Calculated properties

As2SSe2 (space group C2/m, monoclinic), under 2 GPa pressure by r2SCAN+D3(BJ) (remark: doubtful) → energy at which optical absorption first reaches 10 per micrometre 1.219 eV, imaginary part of the refractive index at 589 nm 2.055
Mn2Cl2BrI (space group Cm, monoclinic), ↑↑ spin arrangement by DFT (PBEsol) → net magnetization 1.7 μB per atom
Lu2C2N4O (space group C2/c, monoclinic), -1% biaxial strain parallel to (001) by PET-OMAD-S (machine-learned potential) → cell volume per atom 11 Å³ per atom
In4NPAs2 (space group P3m1, trigonal) by r2SCAN meta-GGA → cell volume per atom 24 Å³ per atom
RuO4 (space group C2/c), -1% biaxial strain in the (001) plane by DFT-LDA → theoretical energy band gap 2.0 eV
Co10CuPd (space group P-6m2, hexagonal) by DFT-LDA → net magnetization 1.3 μB per atom
Hf2Cu2GeSiAs2 (space group P-4m2, tetragonal) by r2SCAN meta-GGA → mean density of states in a window of roughly ±0.2 eV centred on EF 0.153 states/eV per atom, Voigt–Reuss–Hill shear modulus 77.57 GPa, Young's modulus E in the Hill approximation 194.7 GPa, elastic stiffness c11 253.9 GPa, elastic stiffness c12 81.92 GPa, elastic stiffness c13 86.51 GPa
Sb4Se3 (space group R-3m, rhombohedral) by rev-vdW-DF2 → min. optical phonon freq. at Γ (imag. as negative) 33.45 cm⁻¹
Mn4FeAl5 (space group P4/mmm, tetragonal) by HSE06 hybrid DFT → theoretical energy band gap 0.0 eV
ordered Sn0.75Ge0.25O2 (space group Immm, orthorhombic), -2.4% biaxial strain parallel to (001) by DFT-LDA → theoretical minimum vertical band gap 1.342 eV
Bi2Te3 (space group R-3c) by PET-MAD-S 1.6 (machine-learned potential) → cell volume per atom 38 Å³ per atom; vs experimental value: Bi2Te3 (R-3m): volume = 33.95 Å³/atom (diffraction)
V5Mo3 (space group P4/mmm, tetragonal) by r2SCAN meta-GGA → cell volume per atom 14 Å³ per atom